Computed values

MgHgZnTe3 (space group P3m1) by DFT-PBEsol → formation enthalpy -0.43 eV per atom
intermetallic Pd₂Au₃Ag (space group C2/m), (010)-oriented surface, 12.8 Å thick film by DFT (r2SCAN) → mean nearest-neighbor separation 2.800 Å, distance between the top and bottom atomic planes of the slab 11.38 Å, minimum interatomic distance 2.748 Å
Ti₆CN₅ (space group P1̄), V(N)⁰ center (site 3 of 3), 24-atom supercell, elemental reference states by DFT (r2SCAN) → formation energy 3.15 eV
beta-InSe, two-dimensional structure, layer number N = 1 by PBE+D3(BJ) → formation enthalpy -0.41 eV per atom
intermetallic Ag₂CuAl₂ (space group Immm), (001)-oriented surface, 6.8 Å thick film by revPBE+D3(BJ) (remark: doubtful) → density of states within about 0.2 eV of the Fermi energy 0.554 states/eV per atom
cubic Sn₂K₂O₃, Ge(Sn) center, on 1 of 8 sublattice sites by HSE06@PBE → calculated gap between the highest occupied and lowest unoccupied levels 1.718 eV
B₂AlAsSb₂ (space group P3m1) by DFT (LDA) → calculated maximum bandgap in the neighbourhood of the Fermi energy 0.652 eV, calculated gap between the highest occupied and lowest unoccupied levels 0.652 eV
GeSi7 (space group P-43m) by DFT (LDA) → calculated maximum bandgap in the neighbourhood of the Fermi energy 0.285 eV, calculated gap between the highest occupied and lowest unoccupied levels 0.285 eV
ScFeCl₆ (scandium iron chloride) (space group R3), two-dimensional structure, layer number N = 1 by DFT-PBEsol → ionisation energy 7.36 eV
TiReSi (titanium rhenium silicide) (space group P6̄2m) by DFT-PBEsol → a 6.758 Å, cell parameter along the c axis 3.206 Å, density ρ 10.30 g cm⁻³, mean nearest-neighbor separation 2.494 Å, minimum interatomic distance 2.392 Å [lab value: a = 6.787, c = 3.223 Å]
Sc2InGaO6 (space group P-3m1) by MACE-MPA-0+D3(BJ) (machine-learned potential) → V/N 12.4 Å³ per atom
Na₂PtC₂ (sodium platinum carbide) (space group P3̄m1), V(C)⁰ center, 30 atoms/cell by PBE0 → calculated maximum bandgap in the neighbourhood of the Fermi energy 1.643 eV, calculated gap between the highest occupied and lowest unoccupied levels 1.643 eV, total magnetic moment per cell 2 μ_B, maximum local spin moment 0.577 μ_B
AlCu (space group R-3m), (11-20) surface, 4.2 Å film by DFT-PBE → density of states within about 0.2 eV of the Fermi energy 0.600 states/eV per atom
MnFeNi (space group I4mm), (110) surface, 5.2 Å film by PET-OMat-S (machine-learned potential) (remark: not the ground state) → specific surface energy 2.31 J m-2
ScInO₃ (scandium indium oxide) (space group R3̄) by DFT-PBEsol → formation enthalpy -2.61 eV per atom
zinc blende Si₀.₅Ge₀.₅, (110)-oriented surface, 21.8 Å thick hydrogen-passivated film by HSE06@PBE → electron affinity χ 3.41 eV
CrB-type CaSi (space group Cmcm), (001)-oriented surface, 13.5 Å thick film by DFT-PBEsol → calculated Eg 0.00 eV
ordered HfSe₀.₅Te₁.₅ (space group P3m1), V(Te)⁰ center (site 3 of 3), 24 atoms/cell by DFT (LDA) → density of states within about 0.4 eV of the Fermi energy 0.356 states/eV per atom
ordered Sn₀.₅Ge₀.₂₅Si₀.₂₅O₂ (space group Imm2), Al(Sn) center (site 1 of 2), on 1 of 8 sublattice sites by vdW-DF-cx (remark: doubtful: it includes the strain energy of another functional's geometry) → substitutional energy -2.64 eV
ordered Hf₀.₂₅Ti₀.₇₅O₂ (space group Cm) by HSE03 → calculated maximum bandgap in the neighbourhood of the Fermi energy 3.586 eV, calculated gap between the highest occupied and lowest unoccupied levels 3.586 eV
La₂Zr₂O₇ (lanthanum zirconium oxide) (space group Fd3̄m), N(O) center (next to 4 La), on 1 of 28 sublattice sites by DFT-PBE → a 10.87 Å, ⟨d⟩ from the doped site to its 4 NNs 2.363 Å, volume change per atom 0.280 %
KAsF₆ (space group R3̄) by DFT (r2SCAN) → V/N 13.6 Å³ per atom [lab value: volume = 14.17 Å³/atom (291 K, diffraction)]
orthorhombic Cu₂GeSe₃, (100)-oriented surface, 8.0 Å thick film by PBE+D3 (remark: doubtful: it includes the strain energy of another functional's geometry) → specific surface energy 0.64 J m-2
ordered In₀.₅Ga₀.₅Se₀.₇₅Te₀.₂₅ (space group P3m1) by r2SCAN+D3(BJ) → a 3.967 Å, cell parameter along the c axis 16.76 Å